{"compound": "Ta6W5Ru", "space_group": "#71", "method": "DFT-PBEsol", "volume [Å³ per atom]": 16.3}
{"compound": "YTaO4", "space_group": "P21", "method": "DFT-r2SCAN", "volume [Å³ per atom]": 11.9, "expt.": "YTaO4 (P2/c): volume = 12.21 Å³/atom (diffraction)"}
{"compound": "Bi3S4", "space_group": "R-3m", "system": "-0.8% biaxial strain in the (0001) plane", "method": "DFT (LDA)", "volume [Å³ per atom]": 24.6}
{"compound": "InGa6N4As3", "space_group": "#160", "method": "DFT-r2SCAN", "volume [Å³ per atom]": 16.5}
{"compound": "Ti3Ir2PdZnIn2", "space_group": "#38", "method": "DFT-PBEsol", "volume [Å³ per atom]": 16.1}
{"compound": "orthorhombic I", "space_group": "#64", "method": "DFT (LDA)", "volume [Å³ per atom]": 36.2, "expt.": "volume = 41.15 Å³/atom (100 K, diffraction)"}
{"compound": "W2Si3C5", "space_group": "#44", "system": "+3% uniaxial strain along [010]", "method": "MACE-MPA-0 (machine-learned potential)", "volume [Å³ per atom]": 11.7}
{"compound": "MoCu5", "space_group": "#189", "method": "MACE-MPA-0 (machine-learned potential)", "volume [Å³ per atom]": 12.7}